ordered Ge0.25Si0.75 (P2/m) ([100] axis strained uniaxially by +0.5%) was studied in Tersoff (force field), where its cell volume per atom equals 20.7 Å^3/atom.

Na4FeO3 (Cc) (spin-polarized, FM) was studied in DFT-r2SCAN, where its calculated E_gap equals 0.97 eV.

Within PET-OMat-S (machine-learned potential), Ca2Cr2O5 (Pbam) (-1% equibiaxial strain in (001)) (remark: not the ground state) is found to have a cell volume per atom of 12.1 Å^3/atom.

Within GW (G₀W₀@PBE), wurtzite AlSb (P63mc) (+4.5% shear strain between [11-20] and [0001]) is found to have a calculated E_gap of 1.35 eV. Measurements on unstrained AlSb (zincblende, F-43m) find a band gap of 1.6 eV (0 K).

Ti6AlSiC4 (P-6m2) was studied in MACE-MPA-0 (machine-learned potential), where its formation energy from the elements equals -0.84 eV atom⁻¹.

Li6MnO4 (P63mc) was studied in DFT-PBEsol, where its me* equals 1.03 m_0.

Within DFT-PBE, LaFePtGe2 (I-4m2) (+3% biaxial strain in the (001) plane, other dimensions held) is found to have a mean NN distance of 2.702 Å, a shortest Ge–neighbor distance in the first coordination shell of 2.530 Å and a longest Ge–neighbour distance in the first coordination sphere of 2.717 Å.

Li4CuCoO4 (P2/m) was studied in MACE-MPA-0 (machine-learned potential), where its B0 equals 82 GPa.

ordered Sn0.25Si0.75O2 (Immm) was studied in DFT-PBEsol, where its direction-averaged hole mass mh (harmonic mean) equals 1.373 m_0.

α-WO3 (P4/nmm) ([110] axis strained uniaxially by +2%) was studied in DFT-PBEsol, where its cell volume per atom equals 14.1 Å^3/atom. Experimentally, unstrained WO3 (P4/nmm) has a volume of 13.83 Å³/atom (diffraction).

PrN (Fm-3m) (ε_biax = +1% in the (001) plane, all other strains zero) was studied in DFT-r2SCAN, where its DOS near EF (about ±0.2 eV) equals 3.422 states/eV per atom, its ⟨vF⟩ equals 0.452 10⁵ m/s, its DOS spin polarization near EF equals 97.51 %, its largest on-site spin moment equals 1.796 μB, its E(ε) − E(0) equals 14.29 meV/atom and its ⟨σ∥⟩ (tension positive) equals 6.229 GPa.

Within DFT-PBE, In3As2Sb (Cm) is found to have a volumetric mass density of 5.348 g/cm3, a mean NN distance of 2.709 Å, a lattice constant a of 23.27 Å, a b-axis length of 4.488 Å, a c of 7.767 Å and a β (conventional cell) of 109.4 °.

Within HSE06@PBE, a two-dimensional (2D) nanosheet of InS is found to have an E_vac − E_VBM of 6.91 eV.

alpha-WSi2 ([100] axis strained uniaxially by -1.5%) was studied in DFT-PBE, where its DOS near EF (about ±0.2 eV) equals 0.098 states/eV per atom, its E(ε) − E(0) equals 3.749 meV/atom and its stress along the uniaxial loading direction (positive for tension) equals -5.880 GPa.

La4Y2O9 (C2/m) (-2.25% equibiaxial strain in (100)) was studied in RPBE, where its calculated E_gap equals 3.82 eV.

Within DFT-PBE, cubic ZrN is found to have a B0 of 250 GPa. In experiments on it, the bulk modulus is 216 GPa (single crystal, from measured single-crystal elastic constants).